DFT results

[DD-r²SCANH with spin-orbit coupling] CsSbSe2 (#14), geometry optimized at the r²SCAN+rVV10 level: calculated E_gap = 2.29 eV
[revPBE] ThCr2Si2-type Pd2LaAs2: cell parameter a = 4.375 Å, c lattice constant = 10.588 Å
[r²SCAN+D3] uranium disilicide (#141): ΔHf = -0.42 eV atom⁻¹ [observed: formation enthalpy -131 kJ/mol (direct-reaction calorimetry)]
[r²SCANh] chromium(III) oxychloride (#59): spin moment of chromium = 2.46 μB
[PBEsol] V3BiPb3O12 (#9): volume = 16.4 Å³/atom
[r2SCAN] titanium(III) oxychloride (#59): energy of cohesion = 5.55 eV atom⁻¹
[PBE] demicheleite-(Cl) (bismuth sulfochloride) (remark: it relaxed far from the starting structure): cell parameter a = 7.676 Å, b-axis length = 3.990 Å, c lattice constant = 11.780 Å [observed: a = 7.75, b = 3.994, c = 9.976 Å (powder X-ray diffraction, on the paper's own axes)]
[rev-vdW-DF2] CsSc(SeO3)2 (Pnma): cell parameter a = 17.562 Å, b-axis length = 5.658 Å, c lattice constant = 6.901 Å [observed: a = 17.48, b = 5.604, c = 6.992 Å (298 K, diffraction, on the paper's own axes)]
[LDA] orthorhombic barium bromide: calculated min. direct gap = 3.89 eV
[optB86b-vdW] fcc calcium (#225): shear modulus of a randomly oriented polycrystal = 7.67 GPa, E (polycrystalline average) = 20.1 GPa, Poisson's ratio (polycrystalline average) = 0.308, elastic modulus C11 = 22.5 GPa, elastic modulus C12 = 14.9 GPa, elastic modulus C13 = 14.9 GPa [observed: shear modulus 7.5 GPa (fcc), Young's modulus 21 GPa (fcc), Poisson's ratio 0.31 (polycrystal, 295 K), C11 22.8 GPa (single crystal), C12 18 GPa]
[r²SCAN+rVV10] K3Ta2AsSe11 (Cc): cell parameter a = 14.902 Å, b-axis length = 12.882 Å, c lattice constant = 9.946 Å, unit cell parameter beta = 100.61 °
[PBEsol+U] Sr3Cr2O8 (R-3m) (remark: of the electrons alone, at long wavelengths, on the crystal relaxed again in that, with a U of 2.8 eV on Cr): real part of the refractive index = 2.35, optical birefringence = 0.131
[r²SCAN+rVV10] orthopyroxene manganese metagermanate: longitudinal elastic wave velocity = 5.90 km/s, speed of sound (shear) = 3.04 km/s, characteristic Debye temperature Θ = 441 K [observed: Debye temperature 230 K (orthopyroxene (enstatite type), calorimetric, from heat capacity between 15.6 and 29 K); MnGeO3 (ilmenite structure, R-3): longitudinal speed of sound 6.96 km/s (polycrystal), transverse speed of sound 3.61 km/s (polycrystal)]
[r2SCAN] C15 Al2Ca (#227): volume = 21.1 Å³/atom [observed: volume 21.49 Å³/atom (diffraction)]
[PBE] paraelectric SbSI (Pnma): cell parameter a = 9.061 Å, b-axis length = 4.118 Å, c lattice constant = 10.931 Å [observed: a = 8.533, b = 4.104, c = 10.142 Å (powder, 300 K, synchrotron XRD, on the paper's own axes)]
[PBEsol] hcp technetium: shear modulus of a randomly oriented polycrystal = 149 GPa, E (polycrystalline average) = 388 GPa, Poisson's ratio (polycrystalline average) = 0.302, elastic modulus C11 = 531 GPa, elastic modulus C12 = 250 GPa, elastic modulus C13 = 197 GPa [observed: shear modulus 123 GPa (hcp, polycrystal, 298 K), Young's modulus 322 GPa (hcp), Poisson's ratio 0.31 (hcp)]
[MS2] Hf3Ge2 (P4/mbm): volume = 18.2 Å³/atom
[PBE0] zirconium trisulfide (#11): cell parameter a = 5.172 Å, b-axis length = 3.633 Å, c lattice constant = 9.701 Å, unit cell parameter beta = 96.67 ° [observed: a = 5.111, b = 3.618, c = 8.973 Å (powder XRD at room temperature, on the paper's own axes)]
[DD-RSH-CAM with spin-orbit coupling] Ba6Al4B14O33 (#2), geometry: r2SCAN: calculated min. direct gap = 8.74 eV
[r²SCAN0] BaCuB2O5 (C2): volume = 13.0 Å³/atom [observed: volume 13.04 Å³/atom (diffraction)]
[r2SCAN] zinc-blende ZnS (#216): transverse optical phonon frequency at the Γ point = 273 cm⁻¹ [observed: zone-centre TO phonon 271 cm⁻¹ (cubic, 298 K, Raman scattering)]
[PET-MAD, harmonic, on a structure that the potential relaxed and DFT didn't] normal spinel magnesium aluminate (remark: without LO-TO splitting): highest optical phonon frequency at Γ = 767 cm⁻¹ [observed: highest zone-centre phonon 768 cm⁻¹ (cubic spinel, single crystal, confocal Raman)]
[OFR2] orthorhombic iodine (#64): cell parameter a = 7.453 Å, b-axis length = 4.477 Å, c lattice constant = 9.717 Å [observed: a = 7.265, c = 9.791 Å (on the paper's own axes)]
[optB88-vdW] Al3Pd2Sm (#191): cell parameter a = 5.433 Å, c lattice constant = 4.229 Å [observed: a = 5.397, c = 4.199 Å (single crystal, 20 K, single-crystal neutron diffraction)]